Calculated properties

* YHf<sub>4</sub>Bi (space group #63): DFT-r2SCAN volume 24.6 Å³/atom
* ZrTiO4 (space group I-4m2): DFT-r2SCAN volume 12.9 Å³/atom
* Cs<sub>7</sub>Li<sub>2</sub>Si<sub>2</sub>O<sub>8</sub> (space group #2): DFT-PBE volume 35.2 Å³/atom
* MoNi<sub>6</sub>Si (space group #65): DFT-r2SCAN volume 11.0 Å³/atom
* ThRhZn (space group #62): DFT-r2SCAN volume 20.1 Å³/atom
* K<sub>2</sub>NaInBr<sub>6</sub> (space group #14): DFT-r2SCAN volume 31.9 Å³/atom
* Zr2TlN (space group R-3m): DFT-r2SCAN volume 17.8 Å³/atom
* Rh<sub>6</sub>PbGe<sub>3</sub>Sb (space group #187): DFT-r2SCAN volume 16.2 Å³/atom
* α-ZrNCl: vdW-DF3-opt2 volume 19.6 Å³/atom; vs observed: ZrNCl (R-3m): volume 17.29 Å³/atom (diffraction)
* Bi<sub>2</sub>Mn<sub>12</sub>O<sub>25</sub> (space group #87): r²SCAN+U volume 10.8 Å³/atom
* CaCu<sub>2</sub>O<sub>4</sub> (space group #141): DFT-r2SCAN volume 12.4 Å³/atom
* NaCaAlH<sub>6</sub> (space group #216): DFT-PBEsol volume 9.8 Å³/atom
* YTi<sub>6</sub>Rh<sub>3</sub> (space group #129): DFT-r2SCAN volume 17.1 Å³/atom
* HoNiGa<sub>4</sub> (space group #63): DFT-r2SCAN volume 16.6 Å³/atom; vs observed: volume 16.76 Å³/atom (diffraction)
* Nb<sub>2</sub>Se (space group #129): optB86b-vdW volume 18.9 Å³/atom; vs observed: Nb2Se (C2/m): volume 18.51 Å³/atom (diffraction)
* YbCuC (space group #12): r²SCAN+rVV10 volume 14.8 Å³/atom
* MgRh2Sn (space group Fm-3m): DFT-r2SCAN volume 15.5 Å³/atom
* K2Ca(CO3)2 (space group R-3m): HSE06+D3 volume 13.4 Å³/atom; vs observed: volume 13.83 Å³/atom (diffraction)
* TiW2B4 (space group Pmma): DFT-r2SCAN volume 9.5 Å³/atom
* TmNi2Si2 (space group I4/mmm): DFT-r2SCAN volume 14.4 Å³/atom
* Sr2MnNbO6 (space group I4/m): DFT-r2SCAN volume 12.5 Å³/atom
* LaCu<sub>5</sub> (space group #63): DFT-PBE volume 16.3 Å³/atom
* CaPtGe<sub>3</sub> (space group #107): DFT-r2SCAN volume 19.8 Å³/atom
* AcCu<sub>5</sub> (space group #63): DFT-r2SCAN volume 16.6 Å³/atom
* Cu<sub>2</sub>SnF<sub>6</sub> (space group #12): DFT-r2SCAN volume 13.3 Å³/atom
* Y<sub>2</sub>Os<sub>2</sub>Al (space group #15): DFT-r2SCAN volume 20.7 Å³/atom
* La<sub>3</sub>Sb (space group #221): DFT-PBE volume 31.4 Å³/atom
* Gd<sub>2</sub>CBr (space group #166): DFT-r2SCAN volume 21.6 Å³/atom
* YBS<sub>3</sub> (space group #33): r²SCAN+rVV10 volume 18.9 Å³/atom
* LaRuIn (space group #189): DFT-r2SCAN volume 22.9 Å³/atom
* TlYSe<sub>2</sub> (space group #166): r²SCAN+rVV10 volume 28.6 Å³/atom
* Hf<sub>2</sub>ReAl (space group #225): r²SCAN+rVV10 volume 17.9 Å³/atom